Calculated properties

At the DFT-HSE06 level, NaLiMgSnSe4 in I-4 shows a theoretical electronic band gap of 2.95 eV.

At the DFT-r2SCAN level, InAs3O9 (10-2) in P-1, triclinic shows a specific surface energy of 0.52 J m⁻².

At the r2SCAN+rVV10 level, ordered In0.75Ga0.25N in Cm, monoclinic shows a formation energy from the elements of -0.24 eV atom⁻¹.

According to r2SCAN+U, Sm2AlCrO6 in P2_1/c, monoclinic (remark: 4f moments left out) has a magnetic moment of 0.00 Bohr magnetons per atom.

According to DFT-r2SCAN, NiIr3 (20-21) in P6_3/mmc, hexagonal has a work function of 5.33 eV.

According to learned potential, on a structure that it relaxed and DFT didn't, CoNi2Os2Pt4 (109) in I4/mmm, tetragonal (slab: large) has a nitrogen adsorption energy predicted by a machine-learning interatomic potential on a structure optimised by the potential rather than by DFT of -0.42 eV, an oxygen adsorption energy predicted by a machine-learning interatomic potential on a structure optimised by the potential rather than by DFT of 0.16 eV and a MLIP-predicted adsorption energy difference (N minus O) at the MLIP-optimized geometry without DFT reoptimization of -0.58 eV.

At the DFT-r2SCAN level, CdAl3PbAs5 (22-1) in P1, triclinic shows a specific surface energy of 0.71 J m⁻².

At the r2SCAN+U level, Ca2AgCu6Pt7O24 in P-1 shows an average volume per atom of 10.6 Å^3/atom.

At the DFT-r2SCAN level, Ni16Pt16Ge6Si24BAs in P1, triclinic shows a B_0 of 175 GPa.

According to DFT-r2SCAN, Zr2GaBi2Sb in P-4m2, tetragonal has a magnetic moment of 0.00 Bohr magnetons per atom.

According to DFT-r2SCAN, TbPdIn in P-62m, hexagonal has a ρ of 9.67 g/cm3, a decomposition energy (negative if stable) of -39 meV per atom and an electronic density of states at the Fermi level N(E_F) of 0.82 per eV per atom.

According to r2SCAN+rVV10, against HSE06's band edges, a Ge-on-As substitution in Al7As5S3 in Pmc2_1, orthorhombic has a dopant acceptor level above the VBM of 0.64 eV and an ionization energy of the deepest defect level, measured from the nearer band edge of 0.64 eV.

According to DFT-r2SCAN, Hf12Ti35Ru in Pm, monoclinic has a magnetic moment of 0.00 Bohr magnetons per atom.

According to DFT-r2SCAN, Ti3W3Be4Si2 in Amm2, orthorhombic has a B_0 of 198 GPa.

According to DFT-r2SCAN, Ca2Sm3Pt3 (10-12) in P6_3/mcm, hexagonal has a work function of 2.88 eV.

At the DFT (LDA) level, VCr4Ga2Ge2C3 in R3m, rhombohedral shows an average volume per atom of 11.3 Å^3/atom.

According to r2SCAN+rVV10, CuHfF7 in P21 has a formation energy from the elements of -3.00 eV atom⁻¹.

According to DFT-r2SCAN, Ag2S in Cmcm, orthorhombic has an average volume per atom of 20.4 Å^3/atom. Measurements on Ag2S (P21/c) find a volume of 18.93 Å³/atom (diffraction).

At the r2SCAN+rVV10 level, Ba3Ag4Bi4 in Immm, orthorhombic shows a magnetic moment of 0.00 Bohr magnetons per atom.

At the r2SCAN+rVV10 level, Si4O5(BO3)2 in P1, triclinic shows a ρ of 2.37 g/cm3, a decomposition energy (negative if stable) of 49 meV per atom and an atomisation energy per atom of 6.58 eV atom⁻¹.

According to DFT-r2SCAN, Mg2IrGa in P63/mmc has a mean E_vac for a set of vacancies of 1.25 eV.

According to DFT-HSE06, SrGa2Si2O8 in P2_1/c, monoclinic has a theoretical electronic band gap of 5.97 eV.

At the r2SCANh level, TlIn6Al8IrO24 in P-3m1, trigonal shows a formation energy from the elements of -2.41 eV atom⁻¹.

According to DFT-HSE06, CaGaAl3O7 in C2, monoclinic has a formation energy from the elements of -2.92 eV atom⁻¹.